With HSE06+D3(BJ), we obtain for diantimony pentaselenide [C2/m] a cell volume per atom of 28.5 Å^3/atom.
With DFT-r2SCAN, we obtain for Cd2Si [Fm-3m] a cell volume per atom of 22.1 Å^3/atom.
Calculations on ordered LiIn₂BiSe₁.₅S₀.₅ [C2] with PET-OMAD-S (machine-learned potential) yield a cell volume per atom of 28.8 Å^3/atom.
With DFT-r2SCAN, we obtain for MgZn₂S₂Te [Imm2] a cell volume per atom of 23.5 Å^3/atom.
With DFT-PBEsol, we obtain for MgIn7La4Pt2Li2 [P1] a cell volume per atom of 23.3 Å^3/atom.
With DFT-HSE06, we obtain for Ag₂GeS₂Te [Cmc2₁] a cell volume per atom of 25.5 Å^3/atom.
Calculations on Sc2Ta3C4 [C2/m] with MACE-MPA-0 (machine-learned potential) yield a cell volume per atom of 12.8 Å^3/atom.
With DFT-PBEsol, we obtain for ZrCoGe [Cmc2₁] a cell volume per atom of 15.3 Å^3/atom.
Calculations on Cd5HgTe6 [C2] with Stillinger-Weber (force field) yield a cell volume per atom of 33.9 Å^3/atom.
Calculations on In₂AlGa₃N₆ [Pm] with DFT-HSE06 yield a cell volume per atom of 12.4 Å^3/atom.
With DFT-r2SCAN, we obtain for Ge4SeTe3 [P2/c] a cell volume per atom of 26.6 Å^3/atom.
With MACE-MPA-0 (machine-learned potential), we obtain for SnSi3Se8 [C2] a cell volume per atom of 28.9 Å^3/atom.
Calculations on Y₅Sn₃ [I4/mcm] with DFT-r2SCAN yield a cell volume per atom of 28.2 Å^3/atom. As measured, Y5Sn3 (P63/mcm) has a volume of 28.03 Å³/atom (diffraction).
Calculations on Ir₅Cu₂ [Immm] with r2SCAN+D3(BJ) yield a cell volume per atom of 13.4 Å^3/atom.
Calculations on ordered Hf₀.₅Zr₀.₅Pd₂In [P6̄m2] with PET-MAD-S 1.6 (machine-learned potential) yield a cell volume per atom of 18.3 Å^3/atom.
Calculations on ordered ScZrFeSi₀.₅Ge₁.₅ [Cm] with HSE12s yield a cell volume per atom of 16.5 Å^3/atom.